DFT results

Formula  Symmetry  System  experiment  Method  Remark  Result
C2 Hf1 Si1  P3m1  (11-20) biaxial strain, ε = -1%  -  PBE+SOC  doubtful  mean electron mass 0.54 electron masses
C2 In1 Nb1  P6_3mc  (11-20) biaxial strain, ε = -1.2%  -  HSE06@PBE  -  theoretical smallest direct gap 1.670 eV
layered hexagonal ScN  -  input structure: wurtzite (B4)  ScN (rock-salt, Fm-3m): smallest direct gap 2.1 eV  PBE0  -  theoretical smallest direct gap 3.023 eV
Ga2 In1 P3  R3  -  -  DFT (PBEsol)  -  volume 21.8 Å³ per atom
Nb1 O4 Ru1  Cmmm  -  -  DFT (PBE)  -  density of states within about 0.2 eV of the Fermi level 0.570 states/eV per atom; spin polarisation near the Fermi level -44.65 %; largest spin moment on one atom 0.799 μB
C1 Si1  P3m1  -  C1 Si1 (R3m): volume 10.36 Å³/atom (diffraction)  r2SCAN meta-GGA  -  volume 10.3 Å³ per atom
As1 Nb1 O6 Sr1  P312  -  -  MACE-MPA-0 (machine-learned potential)  -  elastic constant C44 31.74 GPa; Poisson's ratio (Hill average) 0.312; longitudinal speed of sound in a polycrystal 5.641 km/s; transverse speed of sound in a polycrystal 2.950 km/s; elastic Debye temperature 407.0 K
ordered Sc0.75Ga0.25N  C2/m  -  -  r2SCAN meta-GGA  -  density 4.938 g/cm³; mean distance to the nearest neighbour 2.168 Å; lattice constant a 9.963 Å; lattice constant b 4.458 Å; lattice constant c 8.798 Å; β of the conventional cell 116.2 °
F6 Mg2 Ni1  P4_2/mnm  -  -  PBE+U  -  volume 11.3 Å³ per atom
B1 N2 Sb1  R3m  -  -  MS2  -  density of states within about 0.2 eV of the Fermi level 0.225 states/eV per atom; mean Fermi velocity 5.069 10⁵ m/s
B1 PbTe  -  -  band gap 0.31 eV (rock salt, 300 K)  HSE06@PBE  -  theoretical band gap 1.00 eV
Pb1 Sn1  R-3m  -  -  DFT-LDA  -  energy of formation 0.03 eV per atom